Simulation summary

compound; space group; system; functional; remark; result; measured
dhcp Al; P63/mmc; (0001) surface, 16.5 Å film; EAM (force field); -; γ_surf 0.91 J m-2; Al (Fm-3m): mean surface energy = 1.08 J/m² (at the melting point)
PbSn2SSe2; P-3m1; (10-10) surface, 10.9 Å film; DFT-HSE06; doubtful: the step to a band edge, which was taken from another method's bands, may not hold here; EA 4.21 eV; -
MoSi2C3; P3m1, trigonal; neutral C on the Si site (C_Si) (site 1 of 4), 48-atom host supercell; DFT-PBEsol; -; "average displacement of first-nearest-neighbor atoms away from the defect site -0.202 Å; maximum atomic displacement in the host lattice 0.232 Å"; -
TiSe; P63/mmc; (10-10) surface, 8.7 Å film; DFT (LDA); doubtful: it includes the strain energy of another functional's geometry; γ_surf 1.21 J m-2; -
Al2S3; R-3c, rhombohedral; -; WC; -; K_0 101 GPa; -
ordered Ge1.5Sn1.5N4; P-6, hexagonal; -; rev-vdW-DF2; doubtful; harmonic mean of the directional hole effective masses 2.262 m0; -
B2NP; R3m, rhombohedral; (11-20) facet, 7.2 Å slab; DFT-r2SCAN; -; ionization energy 5.15 eV; -
Cd2BaP2; P-3m1, trigonal; -; DFT-r2SCAN; -; "a 4.426 Å; lattice parameter c 7.601 Å"; a = 4.402 Å (powder, Guinier X-ray diffraction)